First-principles data

HfNbSi (P3m1) | PET-MAD-S 1.6 (machine-learned potential) | Hill-averaged shear modulus G_H: 45.98 GPa | E_Hill: 123.3 GPa | elastic stiffness constant C11: 181.2 GPa | elastic stiffness constant C12: 75.61 GPa | elastic stiffness constant C13: 111.1 GPa | elastic stiffness constant C33: 221.2 GPa
α-Ti (P63/mmc), +1.6% biaxial strain in the (0001) plane | PET-MAD-S 1.6 (machine-learned potential) | ΔE vs. the undeformed cell: 5.708 meV/atom | mean in-plane stress σ_∥ (positive = tensile): 3.246 GPa
HfZr3Al2C2 (P3m1) | DFT (LDA) | average DOS within approximately ±0.2 eV of the Fermi level: 0.334 states/eV per atom
face-centered cubic gold | DFT-PBEsol | bulk modulus K: 176 GPa [expt.: bulk modulus = 171 GPa (isothermal)]
TaHfWC3 (I4mm) | DFT-PBEsol | E_f: -0.5 eV/atom
zinc-blende cadmium sulfide (F-43m), under biaxial strain of -2.25% in the (111) plane | Stillinger-Weber (force field) | volume: 24 Å^3/atom [expt.: unstrained CdS (F-43m): volume = 24.81 Å³/atom (diffraction)]
tetragonal magnesium fluoride | DFT-PBE | m_e*: 0.52 m_e
O3-NaRhO2 (R-3m) | PET-OMAD-S (machine-learned potential) (remark: without LO-TO splitting) | top zone-centre optical mode: 511 1/cm
W2TaC3 (P-6m2) | DFT-r2SCAN | bulk modulus K: 366 GPa
Ca2PI (R-3m), -1.6% biaxial strain in the (11-20) plane | DFT-PBEsol | hole effective mass (harmonic mean over directions): 0.633 m_e | ΔE vs. the undeformed cell: 3.739 meV/atom | mean in-plane stress σ_∥ (positive = tensile): -1.284 GPa
ZnTe (F-43m) | DFT-PBEsol | mean κ_lat (T = 300 K): 22.70 W m⁻¹ K⁻¹ | average lattice thermal conductivity of the isotopically pure crystal at 300 K: 24.00 W m⁻¹ K⁻¹ [expt.: thermal conductivity = 18 W/(m K) (300 K)]
L10 PtZn (P4/mmm), pressurized to 2.5 GPa | PET-OMAD-S (machine-learned potential) | elastic stiffness constant C44: 86.08 GPa | ν_VRH: 0.341 | longitudinal wave velocity of the polycrystalline aggregate: 4.327 km/s | shear sound speed (polycrystalline): 2.125 km/s | θ_D from elastic constants: 296.4 K
Ta2NbN3 (P-6) | DFT-PBEsol | E_f: -1.3 eV/atom
HfSiC2 (P3m1), +1.6% biaxial strain in the (0001) plane | revPBE | m_e*: 0.35 m_e
half-Heusler ZrNiSn (F-43m) | GW (G0W0 from PBE) | calculated minimum direct band gap: 1.631 eV [expt.: smallest direct gap = 1.0 eV (half-Heusler, single crystal, optical reflectivity with Kramers-Kronig analysis)]
BeCd3Te4 (P-43m) | DFT (LDA) | mixing enthalpy with respect to F-43m CdTe and F-43m BeTe: 28.66 meV/atom
tetragonal platinum(II) sulfide | DFT-PBEsol | bulk modulus K: 149 GPa
MgHgS2 (P-4m2), under biaxial strain of -1% in the (001) plane | PBE+D3 | volume: 24 Å^3/atom
KO3Br (R3m), under biaxial strain of +2.4% in the (0001) plane | DFT (LDA) | hole effective mass (harmonic mean over directions): 2.020 m_e | ΔE vs. the undeformed cell: 3.175 meV/atom | mean in-plane stress σ_∥ (positive = tensile): 1.335 GPa
L12 AuCu3 | DFT-PBEsol (remark: doubtful) | Fermi-surface average of v_F: 8.247 10⁵ m/s
Ca2ZnP2 (I4/mmm) | DFT-PBE (remark: doubtful) | m_e*: 0.77 m_e
IrRhAl2 (P4/mmm), SL with (m, n) = (2, 2) | RPBE (remark: doubtful) | average DOS within approximately ±0.4 eV of the Fermi level: 0.285 states/eV per atom
ZnCdC2O6 (R-3) | PBE+D3(BJ) | volume: 11 Å^3/atom
fcc copper | DFT-PBE | volume: 12 Å^3/atom [expt.: volume = 11.81 Å³/atom (diffraction)]